Calculated properties

According to PET-OMAD-S (machine-learned potential), InSc4GaN6 (space group P3m1) has an average volume per atom of 11.1 Å^3/atom. At the PBEsol level, Ir4CaSrGe4 (space group Cmmm) (under biaxial strain of +0.5% in the (001) plane) shows an average volume per atom of 18.2 Å^3/atom. According to PBEsol, Al3InP4 (space group I-42m) has an average volume per atom of 21.5 Å^3/atom. At the r2SCAN level, In2Al3AsBi4 (space group R3m) shows an average volume per atom of 32.6 Å^3/atom. According to PBEsol, InTeS (space group Cmcm) (at 4.5 gigapascals) has an average volume per atom of 23.6 Å^3/atom. At the HSE06 level, diyttrium carbide electride (space group R-3m) (under biaxial strain of -1.6% in the (0001) plane) shows an average volume per atom of 22.5 Å^3/atom. As measured, unstrained Y2C (R-3m) has a volume of 22.71 Å³/atom (diffraction). At the r2SCAN level, Ca2SrF6 (space group P-31m) (under biaxial strain of +1.6% in the (0001) plane) shows an average volume per atom of 16.8 Å^3/atom. At the PBEsol level, ZrTl2Cl4IBr (space group Cm) (under biaxial strain of +3% in the (001) plane) shows an average volume per atom of 31.5 Å^3/atom. According to PET-MAD-S 1.6 (machine-learned potential), HgMgTe2 (space group P-4m2) has an average volume per atom of 34.6 Å^3/atom. According to SCAN+rVV10, PdCoNb (space group Imm2) has an average volume per atom of 14.2 Å^3/atom. At the PBEsol+D3(BJ) level, trichloroborane (space group P63/m) (at 3 gigapascals) shows an average volume per atom of 19.6 Å^3/atom. Measurements on BCl3 (P63/m) at ambient pressure find a volume of 26.21 Å³/atom (diffraction). According to MACE-MPA-0+D3(BJ) (machine-learned potential), AlGaIn2AsP3 (space group Cm) has an average volume per atom of 23.6 Å^3/atom. According to HSE06, In2LiAsTe2 (space group I-4m2) has an average volume per atom of 31.3 Å^3/atom. According to PBEsol, lithium zinc phosphide (space group P4/nmm) has an average volume per atom of 15.6 Å^3/atom. Experiment gives LiZnP (F-43m) a volume of 16.08 Å³/atom (diffraction). At the OFR2 level, Ta5Mo2 (space group I4/mmm) shows an average volume per atom of 17.0 Å^3/atom. At the rigid-ion Morse (force field) level, manganese metasilicate (space group R-3) (under biaxial strain of -0.8% in the (0001) plane) shows an average volume per atom of 9.7 Å^3/atom. Experimentally, unstrained MnSiO3 (P-1) has a volume of 11.60 Å³/atom (diffraction). At the BEEF-vdW level, WMo2Ru5 (space group Fmm2) shows an average volume per atom of 14.7 Å^3/atom. According to HSE06, LiNa2As (space group P63/mmc) has an average volume per atom of 21.5 Å^3/atom. According to BLYP, AlRe2 (space group I4/mmm) has an average volume per atom of 15.0 Å^3/atom. According to r2SCAN, CdMg3Se4 (space group R-3m) has an average volume per atom of 21.2 Å^3/atom. At the PBEsol level, AlAg2Co3 (space group C2/m) shows an average volume per atom of 13.2 Å^3/atom. According to PET-OMat-S (machine-learned potential), tetrapalladium sulfide (space group P-421c) (+1.2% [100] uniaxial strain) has an average volume per atom of 15.2 Å^3/atom. At the r2SCAN level, GaZnScMg (space group Pmmm) shows an average volume per atom of 18.0 Å^3/atom. At the HSE06 level, SrTe (space group R3m) shows an average volume per atom of 37.9 Å^3/atom. At the r2SCAN level, Hf2TiC2 (space group R-3m) shows an average volume per atom of 13.9 Å^3/atom. According to HSE06+D3(BJ), ZnAsI (space group Cmcm) has an average volume per atom of 28.2 Å^3/atom. According to HSE06+D3(BJ), GeGaSbSe (space group P3m1) has an average volume per atom of 25.9 Å^3/atom. At the LDA level, ZnMg4S4Te (space group I-4) shows an average volume per atom of 23.3 Å^3/atom. According to r2SCAN, Li3Fr2IBr4 (space group Cm) has an average volume per atom of 34.0 Å^3/atom. At the r2SCAN level, Al2Ga4Sb3As3 (space group P-4m2) shows an average volume per atom of 25.8 Å^3/atom. According to r2SCAN+rVV10, Hg2SiGeTe2 (space group Pm) has an average volume per atom of 25.9 Å^3/atom. According to MS-B86bl, Os3As2 (space group P-3m1) has an average volume per atom of 15.3 Å^3/atom.